Calculated properties

Ba3HfTi2O9 (No. 99); RPBE (remark: doubtful); hole mass (harmonic mean over directions) 1.196 m_e
ScSbSe2Te (No. 160); optB88-vdW; formation energy -0.88 eV/atom
HfWN2 (No. 156); DFT (PBEsol); density of states within about 0.2 eV of the Fermi level 0.264 states/eV per atom
Cd2ZnTe3 (No. 156), (0001)-plane biaxial strain: -3.6%, cell clamped out of plane; DFT (PBE); calculated smallest direct gap 0.689 eV
InGa2P2As (No. 156), under 4 GPa; GFN1-xTB (tight binding); volume 22.5 Å³/atom
GeSiC2 (No. 156), ordering with P3m1 symmetry, 12% of pairs unlike; GFN1-xTB (tight binding); energy relative to the P3m1 order with 25% unlike pairs -17.99 meV/atom
MoAg (No. 65); DFT-LDA; volume 15.3 Å³/atom
Cu2CdSnO4 (No. 164), +3.6% (0001) biaxial strain; DFT (PBEsol); spin polarisation near the Fermi level -38.84 %; largest spin moment on one atom 0.180 μB; mean in-plane stress, positive in tension 3.938 GPa
Ba2CeZrO6 (No. 123), uniaxial strain ∥ [110]: -1.2%; DFT (PBEsol); mean transverse strain 0.285 %
NbTi2TaSi4 (No. 47), under 16 GPa; DFT-LDA; density of states within about 0.2 eV of the Fermi level 0.518 states/eV per atom
SnSe2 (tin diselenide) (No. 227), using the SnS2 cell parameters; DFT (PBE) (remark: doubtful); density of states within about 0.4 eV of the Fermi level 0.181 states/eV per atom
AgAl3 (No. 123); DFT (PBE); density of states within about 0.2 eV of the Fermi level 0.363 states/eV per atom
SnSi5C6 (P31m); DFT (PBE); formation energy -0.06 eV/atom
rock-salt TiN (Fm-3m), +3.6% biaxial strain in the (001) plane; DFT (PBE); lowest optical phonon at the zone centre (negative if imaginary) 397.7 cm⁻¹
Ga4P2AsSb (Amm2), +3% uniaxial strain along [100]; DFT (r2SCAN); longest distance from Sb to its first shell of neighbours 2.576 Å; mean transverse strain -0.643 %
AsSbO4 (No. 52); DFT (PBE) (remark: without LO-TO splitting); highest zone-center phonon 780 cm-1
RbSr2AsBr2 (No. 187); PET-OMat-S (machine-learned potential); volume 36.5 Å³/atom
MgCo6Ge6 (No. 191); DFT (r2SCAN); volume 12.8 Å³/atom [measured: volume = 13.27 Å³/atom (diffraction)]
ScAl3O6 (No. 8); DFT (PBEsol); mean distance from the Sc site to its 5 nearest neighbours 1.977 Å
demicheleite-(Cl) (BiSCl) (Pnma), +4.5% uniaxial strain along [001], other dimensions held; HSE06@PBE; calculated band gap 2.55 eV [measured: unstrained BiSCl (Pnma): band gap = 1.89 eV (experimental value quoted from Springer Materials)]
InAlPAs (No. 156); DFT (PBEsol); formation energy -0.31 eV/atom
AlYO3 (No. 156), under 2 GPa; DFT (PBEsol); lattice constant a 3.312 Å; lattice constant c 6.073 Å; density 4.716 g/cm³; mean distance to the nearest neighbour 1.967 Å; shortest distance from Y to its first shell of neighbours 2.173 Å; longest distance from Y to its first shell of neighbours 2.266 Å [measured: AlYO3 (perovskite, Pnma) at ambient pressure: density = 5.37 g/cm³ (single crystal)]
Ba2HfZrO6 (No. 123), uniaxial strain ∥ [110]: -1%; DFT (PBEsol); static dielectric constant 52.8
MnTe (manganese telluride) (No. 225), ferromagnetic (111) sheets with alternating magnetization; PW91; largest spin moment on one atom 4.004 μB [measured: MnTe (P63/mmc): ordered moment = 4.62 μB (for Mn, at 2 K, by neutron diffraction, on a single crystal)]